Simulation summary

Ca₃AgMg₂ (#123) was studied in r²SCAN, where its cell volume per atom equals 29.1 Å3/atom.

ordered MoS₁.₇₅Se₀.₂₅ (#8) was studied in HISS, where its theoretical E_gap equals 1.36 eV.

CsOsF₆ (#166) was studied in GGA-PBEsol, where its E_f equals -2.19 eV atom⁻¹.

ordered RbLiTe₀.₂₅Se₀.₇₅ (#107) was studied in SCAN (remark: doubtful: it includes the strain energy of another functional's geometry), where its E_f equals -1.33 eV atom⁻¹.

Ca₄PAsBr₂ (#10) was studied in mBEEF, where its E_f equals -1.77 eV atom⁻¹.

Within GGA-PBEsol, TiSiC2 (R3m) (at 3 GPa) (remark: without LO-TO splitting) is found to have a highest Γ-point phonon frequency of 768 cm^-1.

Within vdW-DF3-opt1, Mg₂PdO₄ (#65) is found to have a lowest zone-centre optic mode frequency (negative when imaginary) of 163.7 cm^-1.

B2 NiMn (Pm-3m) (+1.6% uniaxial strain along [110]) was studied in PET-OMat-S (machine-learned potential), where its lowest zone-centre optic mode frequency (negative when imaginary) equals 235.8 cm^-1.

TaGa (#11) was studied in GGA-PBEsol, where its cell volume per atom equals 16.0 Å3/atom.

Co₂NiAl (#123) (-3% axial strain in the [110] direction) was studied in LDA (remark: without LO-TO splitting), where its highest Γ-point phonon frequency equals 402 cm^-1.

AlPbP (#156) was studied in GGA-PBEsol, where its E_f equals -0.16 eV atom⁻¹.

Within PET-MAD-S 1.6 (machine-learned potential), Ca₂N₂Se (#15) is found to have an E_f of -1.24 eV atom⁻¹.

Ni₂In₃ (#164) was studied in HSE, where its E_f equals -0.26 eV atom⁻¹. Measurements on Ni2In3 (P-3m1) find a formation enthalpy of -104 kJ/mol (at 298 K).

Within vdW-DF-C09, ordered TiS₀.₅Se₀.₅Te (#156) ((0001)-plane biaxial strain: -3.6%) is found to have a theoretical E_gap of 0.00 eV.

Within GGA-PBEsol, ordered NaCuS₀.₅Se₀.₅ (#38) is found to have an E_f of -0.55 eV atom⁻¹.

Within HSE, Ba₅SnS₆ (#12) is found to have a theoretical E_gap of 2.59 eV.

Within GGA-PBEsol, Mn2FePb (P4/mmm) is found to have a lowest zone-centre optic mode frequency (negative when imaginary) of 116.8 cm^-1.

Within GGA-PBEsol, Mg4Si3GeN8 (P1) (+2.4% uniaxial strain along [010]) is found to have a theoretical E_gap of 3.52 eV.

CoNi2Cu (P4/mmm) was studied in LDA, where its electronic density of states near the Fermi level (within about 0.2 eV) equals 0.817 states/eV per atom, its average Fermi velocity equals 3.400 10⁵ m/s, its spin polarisation of the electronic states near the Fermi level equals -56.97 % and its maximum spin magnetic moment on a single atom equals 1.632 Bohr magnetons.

Within WC, SrCaNI (#164) (remark: doubtful) is found to have an orientationally averaged effective hole mass (harmonic average) of 4.043 m₀.

VNi₅ (#189) was studied in HISS, where its electronic density of states near the Fermi level (within about 0.2 eV) equals 0.646 states/eV per atom.

Within r²SCAN+rVV10+SOC, Rb2HfCl4Br2 (I4/mmm) (remark: doubtful: it includes the strain energy of another functional's geometry) is found to have an E_f of -2.26 eV atom⁻¹.

CrIr₃ (#221) was studied in SCAN, where its magnetization M equals 0.36 μB per atom.

TiAgAl₂ (#225) was studied in PET-OMat-S (machine-learned potential), where its lowest zone-centre optic mode frequency (negative when imaginary) equals 147.5 cm^-1.

Within r²SCAN, SrPd₇ (#225) is found to have an electron-phonon resistivity at 300 K of 21.7 μΩ cm.

BaZn₃Al (#107) was studied in PET-OMat-S (machine-learned potential), where its compression modulus equals 41 GPa.

Within SCAN0, ordered Ga₀.₅Al₀.₅As₀.₅Sb₀.₅ (#26) ((100)-plane biaxial strain: -0.5%) is found to have a theoretical E_gap of 1.66 eV.

Within SevenNet-0 (machine-learned potential), L21 NbRu₂Al (-1.6% axial strain in the [001] direction) is found to have an energy relative to the unstrained structure of 1.720 meV/atom and a uniaxial stress (+ tensile, − compressive) of -2.328 GPa.

Within PET-OMat-S (machine-learned potential), BaAg2Si2 (I4/mmm) (+2% biaxial strain in the (110) plane, other dimensions held) is found to have an energy relative to the unstrained structure of 7.568 meV/atom and a ⟨σ∥⟩ (tension positive) of 2.587 GPa.

ordered NiTe₀.₂₅S₀.₇₅ (#6) was studied in rVV10, where its compression modulus equals 45 GPa.

Within GGA-PBEsol, TlAlNAs (#160) (remark: without LO-TO splitting) is found to have a highest Γ-point phonon frequency of 803 cm^-1.

Rb₄BeP₂ (#166) was studied in GGA-PBEsol, where its elastic stiffness coefficient c13 equals 7.12 GPa, its elastic stiffness coefficient c33 equals 41.44 GPa, its elastic stiffness coefficient c44 equals 4.68 GPa, its ν_VRH equals 0.300, its longitudinal sound velocity vl (polycrystalline) equals 3.125 km s⁻¹ and its polycrystalline shear wave velocity equals 1.669 km s⁻¹.